r²SCAN run on MoLaN₃ (C2/c) finished: cell volume per atom = 16.3 Å³/atom
r2SCANh run on AgGaTe2 (I-42d) finished: cell volume per atom = 30.6 Å³/atom; vs experimental value: volume = 29.51 Å³/atom (diffraction)
r²SCAN run on Heusler SnNi₂Mg finished: cell volume per atom = 14.2 Å³/atom; vs experimental value: volume = 14.17 Å³/atom (diffraction)
r²SCAN run on zircon-type ScAsO₄ finished: cell volume per atom = 11.5 Å³/atom
r²SCAN run on CaAs2P (P-1) finished: cell volume per atom = 22.4 Å³/atom
r²SCAN run on Hf₂Y₂N₃ (R3̄m) finished: cell volume per atom = 15.0 Å³/atom
r²SCAN run on La₂GeAs (Cmcm) finished: cell volume per atom = 28.8 Å³/atom
r²SCAN run on BeNi₉Ta₂ (P4/mmm) finished: cell volume per atom = 11.3 Å³/atom
r²SCAN run on Lu5Ga3 (P63/mcm) finished: cell volume per atom = 23.8 Å³/atom
r²SCAN run on AlDyCO (P6₃mc) finished: cell volume per atom = 13.4 Å³/atom
r²SCAN run on Sn₂Mg₃O₇ (Cmc2₁) finished: cell volume per atom = 11.0 Å³/atom
r²SCAN run on Heusler AlCu₂Sc finished: cell volume per atom = 14.6 Å³/atom
r²SCAN run on La₃Sb₅O₁₂ (I4̄3m) finished: cell volume per atom = 17.5 Å³/atom
r²SCAN run on ScO₂ (C2/m) finished: cell volume per atom = 10.5 Å³/atom
r²SCAN run on Ti3SnO8 (P2) finished: cell volume per atom = 10.7 Å³/atom
r2SCAN+rVV10 run on Zr2Ge2SbTe (P4mm) finished: cell volume per atom = 21.2 Å³/atom